At the rVV10 level, Hf₃TiSe₅Te₃ (P3m1) shows a density of states within about 0.4 eV of the Fermi level of 0.328 states/eV per atom.
At the DFT-PBEsol level, Ba₂Ag (I4/mmm) shows an energy of formation of -0.16 eV/atom.
According to DFT-r2SCAN, Ba₄Li₃AgCu₄As₈ (I4̄2m) has a density of states within about 0.4 eV of the Fermi level of 0.378 states/eV per atom and an energy of mixing from BaAgCuAs2 and BaLiCuAs2 in the P4/nmm structure of -6.453 meV/atom.
According to rev-vdW-DF2, NbS₂ (R3̄m) has a density of states within about 0.2 eV of the Fermi level of 0.604 states/eV per atom and a mean Fermi velocity of 4.322 10⁵ m/s.
At the MS-B86bl level, W₂IrRh₅ (Amm2) shows a volume of 14.0 Å³/atom.
At the DFT-PBEsol level, a neutral Na interstitial in Cs2NaTlF6 (Fm-3m) (40-atom cell) (remark: doubtful) shows a net spin moment of the cell of 0.320 μB and a largest spin moment on one atom of 0.024 μB.
At the DFT-PBEsol level, the Fe₂ZrSi₂ (1 0 0) surface (I4/mmm) (7.6 Å thick layer) shows a net moment of 0.21 μB/atom.
According to DFT-HSE06, the Sc₄AuSe₃ (1 1 0) surface (P2/c) (9.8 Å thick layer) has a work function of 3.15 eV.
At the DFT (LDA) level, the La₂NiCuO₆ (112̄0) surface (R3̄) (10.9 Å thick layer) shows a work function of 6.08 eV.
According to MGGAC, HfTiPdCu (P4mm) (remark: doubtful) has a mean Fermi velocity of 3.940 10⁵ m/s.
At the DFT-PBEsol level, PtCoGe (P3m1) shows a net moment of 0.04 μB/atom.
At the WC level, Ag₂Al₂SSe₃ (C2) (remark: doubtful: it includes the strain energy of another functional's geometry) shows an energy of formation of -0.62 eV/atom.
According to DFT-r2SCAN, Hf₃Ag (Pm3̄n) has an energy of formation of 0.07 eV/atom.
At the DFT-HSE06 level, the Ta₇V₆ (101̄1) surface (R3̄m) (8.6 Å thick layer) shows a calculated band gap of 0.00 eV.
According to DFT-r2SCAN, CoNi₅In₂ (I4/mmm) has a density of states within about 0.4 eV of the Fermi level of 0.819 states/eV per atom, a spin polarisation near the Fermi level of -58.96 % and a largest spin moment on one atom of 1.798 μB.
According to r2SCAN+D3(BJ), the WZnAl₂ (1 0 0) surface (I4̄m2) (3.7 Å thick layer) has a calculated band gap of 0.00 eV.
According to SevenNet-l3i5 (machine-learned potential), neutral Bi on the Sn site in Sc₄SnBiN₂ (P6̄m2) (32-atom supercell, referenced to the pure elements) has a defect formation energy of 0.34 eV.
At the r2SCAN+D3(BJ) level, beta-TeI shows a lattice constant a of 15.68 Å, a lattice constant b of 4.205 Å and a lattice constant c of 12.25 Å. As measured, it has a = 15.383, b = 4.182, c = 11.999 Å (crystal structure determination, on the paper's own axes).
At the DFT-PBEsol level, Hg on the Tl site in TlSnBr₃ (R3c) (1 in every 6 substituted) shows a lattice constant a of 7.896 Å, a lattice constant c of 19.64 Å, a mean distance from the doped site to its 6 nearest neighbours of 3.695 Å and a change in volume per atom of -2.257 %.
According to PET-OMat-S (machine-learned potential), the PdCrO₄ (1 1 0) surface (I4₁md) (4.5 Å thick layer) has a surface energy of 1.01 J/m2.
According to DFT-PBEsol, Zr₂VMo₂Ir (Cmcm) has a density of states within about 0.4 eV of the Fermi level of 0.834 states/eV per atom and an energy of mixing from Zr2V3Ir and Zr2Mo3Ir in the P63/mmc structure of -19.28 meV/atom.
At the PET-OMat-S (machine-learned potential) level, a neutral Mo-on-S antisite (site 4 of 8) in ZrNb2MoS8 (P3m1) (36-atom cell, from the pure elements) (remark: doubtful: it includes the strain energy of another functional's geometry) shows a defect formation energy of 3.29 eV.
At the SevenNet-0+D3(BJ) (machine-learned potential) level, Ru on the Nb site in fergusonite YNbO₄ (1 in every 4 substituted) shows a substitution energy of 6.85 eV.
According to SCAN+rVV10, Sb on the P site (4-fold site) in Ca₂Pt₇GaP₃ (F222) (1 in every 12 substituted) has a density of states within about 0.4 eV of the Fermi level of 0.333 states/eV per atom.
At the rMS-RPBEl level, Li on the Pd site (site 2 of 2) in WPd₃ (I4/mmm) (6.67% Li doping) shows a density of states within about 0.4 eV of the Fermi level of 0.641 states/eV per atom.
At the DFT-r2SCAN level, vanadium on the Cr site (site 1 of 2) in Cr₃Mn₃O₈ (C2/m) (1 in every 6 substituted) (remark: not the ground state) shows a lattice constant a of 10.43 Å, a lattice constant b of 5.961 Å, a lattice constant c of 5.914 Å, a mean distance from the doped site to its 6 nearest neighbours of 2.031 Å and a change in volume per atom of 0.283 %.
According to OFR2, Co on the Rh site in C15 LaRh₂ (1 in every 16 substituted) has a density of states within about 0.4 eV of the Fermi level of 0.809 states/eV per atom.
At the DFT-r2SCAN level, Ag on the Si site in Nb₃Si₂ (P4/mbm) (1 in every 12 substituted) shows a density of states within about 0.4 eV of the Fermi level of 0.489 states/eV per atom.
At the DFT-PBEsol level, the HfNiGe (101̄0) surface (P6₃mc) (10.6 Å thick layer) shows a density of states within about 0.2 eV of the Fermi level of 0.637 states/eV per atom.
At the DFT-r2SCAN level, a neutral Mo vacancy defect (next to 8 Mo) in TaMo₂ (P3̄m1) (periodic cell with 36 atoms) shows a mean outward shift of the defect site's first shell of neighbours of -0.018 Å and a largest shift of a host atom of 0.032 Å.
At the r2SCAN+rVV10 level, neutral Ni on the As site (site 2 of 3) in Ca₂Pd₃NiAs₄ (P4̄m2) (periodic cell with 30 atoms) shows a density of states within about 0.4 eV of the Fermi level of 0.519 states/eV per atom.
According to TM, a neutral Ca vacancy defect in CaMg₂LaAg₄ (R3̄m) (32-atom supercell, referenced to the pure elements) (remark: doubtful: it includes the strain energy of another functional's geometry) has a defect formation energy of 1.24 eV.